First-principles data

| crystal | symmetry | case | method | remark | result | experiment |
|---|---|---|---|---|---|---|
| tetragonal Fe$_4$IrPdSi$_2$ | P$\bar{4}$m2, tetragonal | - | PET-OMat-S (machine-learned potential) | - | E$_f$ -0.28 eV/atom | - |
| hexagonal Ti$_3$Ni$_2$Ga$_3$ | P$\bar{6}$2m, hexagonal | - | optB88-vdW | - | DOS within ~0.2 eV of E$_F$ 0.787 states/eV per atom | - |
| O1-NiO2 | P-3m1 | -1.5% uniaxial strain along [0001] | DD-r2SCANH | - | calculated electronic band gap 2.33 eV | - |
| orthorhombic CrAs$_2$ | Cmc2$_1$, orthorhombic | - | DFT (r2SCAN) | - | calculated electronic band gap 0.00 eV | - |
| rhombohedral SbBPAs | R3m, rhombohedral | - | hybrid DFT (HSE06) | - | calculated electronic band gap 0.00 eV | - |
| GeSiC | Ima2 | at 1.5 GPa | PET-OMat-S (machine-learned potential) | - | average volume per atom 13.9 Å^3/atom | - |
| tetragonal PrSCl | P4/nmm, tetragonal | - | LC-ωPBE | - | calculated electronic band gap 6.50 eV | - |
| rhombohedral Ca$_4$As$_2$ClI | R$\bar{3}$m, rhombohedral | - | PET-OMat-S+D3(BJ) (machine-learned potential) | - | average volume per atom 27.7 Å^3/atom | - |
| rhombohedral Mn$_3$WO$_6$ | R$\bar{3}$, rhombohedral | - | DFT (r2SCAN) | not the ground state | strong-absorption onset (α = 10 μm⁻¹) 1.513 eV; refractive index at 589 nm 2.296; refractive index at 193 nm 2.107 | - |
| tetragonal Zn$_2$SeO | P$\bar{4}$m2, tetragonal | - | HISS | - | bulk modulus B$_0$ 100 GPa | - |
| monoclinic Cd$_3$BeS$_2$Te$_2$ | Pm, monoclinic | ε$_{biax}$ = -1.5% in the (001) plane | DFT (r2SCAN) | - | calculated electronic band gap 0.77 eV | - |
| rhombohedral Sc$_2$AsSb | R$\bar{3}$m, rhombohedral | - | DFT (PBEsol) | - | average volume per atom 22.1 Å^3/atom | - |
| cubic Mg$_4$Ir$_3$RhPt$_4$Zn$_4$ | P$\bar{4}$3m, cubic | - | MACE-MPA-0 (machine-learned potential) | - | E$_f$ -0.50 eV/atom | - |
| tetragonal SrPtSi$_3$ | I4mm, tetragonal | - | PET-OMat-S (machine-learned potential) | - | Hill shear modulus 49.00 GPa; Hill-averaged Young's modulus 125.7 GPa; single-crystal elastic constant C11 144.9 GPa; single-crystal elastic constant C12 68.89 GPa; single-crystal elastic constant C13 67.39 GPa; single-crystal elastic constant C33 170.3 GPa | - |
| monoclinic Sr$_6$TeS$_4$Se | C2/m, monoclinic | - | hybrid DFT (HSE06) | doubtful | electron effective mass 0.40 m_e | - |
| TaPtNi2 | P4/mmm | - | HSE12s | - | calculated electronic band gap 0.00 eV | - |
| tetragonal CuNi$_2$In | I$\bar{4}$m2, tetragonal | - | rMS-RPBEl | - | E$_f$ -0.01 eV/atom | - |
| cubic VCu$_3$ | Pm$\bar{3}$m, cubic | - | LDA (VWN) | - | net spin moment 0.71 μ_B/atom | - |
| trigonal Ti$_4$SeTe$_7$ | P3m1, trigonal | - | r2SCAN+rVV10 | - | calculated electronic band gap 0.00 eV | - |
| KNaSr2Cl6 | R3 | -2.4% biaxial strain in the (10-10) plane | DFT (r2SCAN) | doubtful | m$_h$* (harmonic average over directions) 1.585 m_e | - |
| trigonal BaMg$_2$AsBi | P3m1, trigonal | - | PET-OMat-S (machine-learned potential) | - | relative energy vs. the Cm ordering with 50% heteroatomic pairs 0.073 meV atom⁻¹ | - |
| tetragonal Cd$_2$SeTe | P$\bar{4}$m2, tetragonal | - | DFT (LDA) | - | m$_h$* (harmonic average over directions) 0.097 m_e | - |
| PtNi4In | P-6m2 | - | SevenNet-l3i5 (machine-learned potential) | - | wavenumber of the lowest-lying optical phonon at the Brillouin zone centre (negative if imaginary) -76.51 1/cm | - |
| rhombohedral Hf$_4$InGaC$_2$ | R$\bar{3}$m, rhombohedral | - | DFT (PBEsol) | - | E$_f$ -0.77 eV/atom | - |
| In7As4Sb3 | R3 | - | hybrid DFT (HSE06) | - | E$_f$ -0.30 eV/atom | - |
| FeCo5Au2N2 | I4/mmm | - | PBEsol+DMFT | - | largest paramagnetic-state d-shell local moment at long times 2.403 Bohr magnetons; instantaneous d-shell moment (maximum over sites) 2.682 Bohr magnetons | - |
| orthorhombic ScSiSe$_3$ | Cmc2$_1$, orthorhombic | - | r2SCAN+rVV10 | - | volumetric mass density 4.433 g/cm^3; ⟨d$_{NN}$⟩ 2.498 angstrom; cell parameter a 3.707 angstrom; b-axis length 18.66 angstrom; cell length c 6.713 angstrom; average nearest-neighbor distance at the 3-coordinate Si site 2.415 angstrom | - |
| VNiSi | Pnma | +2.4% uniaxial strain along [001] | DFT (r2SCAN) | - | cell parameter a 5.985 angstrom; b-axis length 3.430 angstrom; cell length c 7.053 angstrom; volumetric mass density 6.318 g/cm^3; ⟨d$_{NN}$⟩ 2.337 angstrom; smallest first-neighbour distance of silicon 2.256 angstrom | VNiSi (Pnma): a = 5.956 Å (powder, Guinier X-ray diffraction, on the paper's own axes) |
| B20 PtAl | P2$_1$3, cubic | under uniaxial strain of -2.4% in the [001] direction, other dimensions fixed | DFT (PBEsol) | - | DOS within ~0.2 eV of E$_F$ 0.192 states/eV per atom; strain energy per atom 9.055 meV atom⁻¹; uniaxial stress (tension positive) -8.418 GPa | - |
| cubic CoPd$_7$ | Fm$\bar{3}$m, cubic | - | DFT (PBEsol) | - | single-crystal elastic constant C44 99.05 GPa; largest on-site spin moment 2.173 Bohr magnetons; Hill-averaged Poisson ratio 0.346; longitudinal wave velocity of the polycrystalline aggregate 5.034 km s⁻¹; v$_t$ (polycrystal) 2.445 km s⁻¹; θ$_D$ from elastic constants 337.9 K | - |
| trigonal Ba$_5$V$_5$O$_{14}$ | P$\bar{3}$m1, trigonal | at p = 8 GPa | DFT (r2SCAN) | - | volume change -6.338 % | - |
| half-Heusler ErNiBi | F-43m | - | DFT (r2SCAN) | - | single-crystal elastic constant C12 40.20 GPa; single-crystal elastic constant C44 45.97 GPa; largest on-site spin moment 2.919 Bohr magnetons; Hill-averaged Poisson ratio 0.240; longitudinal wave velocity of the polycrystalline aggregate 3.794 km s⁻¹; v$_t$ (polycrystal) 2.218 km s⁻¹ | - |